DFT results

At the HSE06+D3(BJ) level, 1T-HfTe$_{2}$ (P-3m1) (at 1 GPa) shows a lowest zone-center optical phonon frequency (negative if imaginary) of 108.6 cm⁻¹.
According to GGA-PBEsol, Tl$_{3}$Sr$_{2}$BaS$_{3}$Cl$_{3}$ (Cm) has a lowest zone-center optical phonon frequency (negative if imaginary) of 43.84 cm⁻¹, a relative permittivity ε$_{r}$ (electronic contribution, averaged over directions) of 4.647 and a polarization-averaged long-wavelength refractive index of 2.156.
According to SevenNet-0 (machine-learned potential), Sn$_{4}$Ag$_{2}$Pd (R-3m) has a compression modulus of 61 GPa.
At the GGA-PBEsol level, Cd$_{6}$S$_{5}$Se (P3m1) shows a heat of formation of -0.63 eV/atom.
At the LDA level, VSeBr (P2$_{1}$/m) (at 4 GPa) (remark: doubtful: it relaxed to a cell whose proportions differ from the given one's by over 8%) shows a volume per atom of 18.2 A^3/atom.
According to HSE06, CaSb2S3O (Cm) (remark: without LO-TO splitting) has a highest optical phonon frequency at Γ of 584 cm⁻¹.
According to LAK, CsBr2 (C2/m) (remark: doubtful: it includes the strain energy of another functional's geometry) has a heat of formation of -1.54 eV/atom.
In the lab, SiC (3-layer polytype, F-43m) shows a highest zone-centre phonon of 795 cm⁻¹ (Raman). According to r²SCAN+D3(BJ), 6H-SiC (P6$_{3}$mc) (remark: without LO-TO splitting) has a highest optical phonon frequency at Γ of 965 cm⁻¹.
According to r²SCAN, GaInSe$_{2}$ (Pmn2$_{1}$) (remark: doubtful: it relaxed to a cell whose proportions differ from the given one's by over 8%) has a heat of formation of -0.60 eV/atom.
According to PET-OMat-S (machine-learned potential), ScInN2 (P4/nmm) has a VRH shear modulus G of 108.3 GPa, a VRH-averaged elastic modulus E of 269.9 GPa, an elastic stiffness c11 of 347.8 GPa, an elastic stiffness c12 of 63.69 GPa, an elastic stiffness c13 of 126.5 GPa and an elastic stiffness c33 of 268.1 GPa.
At the LDA level, Sn$_{3}$S$_{2}$Se$_{4}$ (P-3m1) (+4.5% biaxial strain in the (0001) plane) (remark: doubtful: it relaxed to a cell whose proportions differ from the given one's by over 8%; without LO-TO splitting) shows a highest optical phonon frequency at Γ of 276 cm⁻¹.
When H2 (P63/mmc) at ambient pressure is measured, the highest zone-centre phonon is 4150 cm⁻¹ (coherent Raman spectroscopy of the Q1(0) vibron). At the LDA level, H (I4/mmm) (at 1 GPa) (remark: without LO-TO splitting) shows a highest optical phonon frequency at Γ of 4073 cm⁻¹.
At the GGA-PBEsol level, In2GaTe2Se (P-3m1) (+1.5% biaxial strain in the (11-20) plane) (remark: doubtful) shows a D(E) averaged from about 0.2 eV below to about 0.2 eV above E$_{F}$ of 0.413 states/eV per atom.
According to GGA-PBEsol, Ba2AuP (Fm-3m) (remark: doubtful) has a relative permittivity ε$_{r}$ (electronic contribution, averaged over directions) of 19.87 and a polarization-averaged long-wavelength refractive index of 4.458.
At the r²SCAN level, ZrMgNa$_{2}$Se$_{4}$ (P2/m) (+1% biaxial strain in the (010) plane, other dimensions held) (remark: doubtful) shows a relative permittivity ε$_{r}$ (electronic contribution, averaged over directions) of 6.498 and a polarization-averaged long-wavelength refractive index of 2.549.
According to LDA, CuGaC4N4 (P-43m) (+1.5% uniaxial strain along [111]) has a relative permittivity ε$_{r}$ (electronic contribution, averaged over directions) of 2.839, a polarization-averaged long-wavelength refractive index of 1.685 and a birefringence (n$_{e}$ − n$_{o}$) of 0.015.
As measured, SiO2 (C2/c) has a volume of 11.39 Å³/atom (diffraction). At the GGA-PBEsol level, coesite (SiO$_{2}$) shows a volume per atom of 11.6 A^3/atom.
At the EAM (force field) level, Pt$_{2}$PdFe (P4/mmm) (remark: without LO-TO splitting) shows a highest optical phonon frequency at Γ of 219 cm⁻¹.
According to r²SCAN, In$_{5}$P$_{2}$As$_{3}$ (I-4m2) has a lowest zone-center optical phonon frequency (negative if imaginary) of 46.28 cm⁻¹.
At the HSE06 level, Na3Sc2AlSb3H3 (R3) (remark: doubtful: the cell is unstable against strain in DFT) shows an elastic stiffness c44 of 13.69 GPa and a Voigt-Reuss-Hill Poisson ratio ν$_{VRH}$ of 0.387.
At the MACE-MPA-0 (machine-learned potential) level, PtCoCa$_{8}$ (Fm-3m) shows a v$_{t}$ (polycrystal) of 2.240 km s⁻¹ and a θ$_{D}$ from elastic constants of 225.6 K.
According to GGA-PBEsol, NiPd$_{7}$ (Fm-3m) has a volume per atom of 14.2 A^3/atom.
According to TM, CuRu (P4/nmm) (remark: doubtful: the cell isn't fully relaxed) has a heat of formation of 0.16 eV/atom.
According to r²SCAN+D3(BJ), Ga$_{2}$TeS (P6$_{3}$mc) (+2.4% biaxial strain in the (0001) plane, other dimensions held) has a strain energy of 10.28 meV per atom and an average in-plane stress (tensile positive) of 2.517 GPa.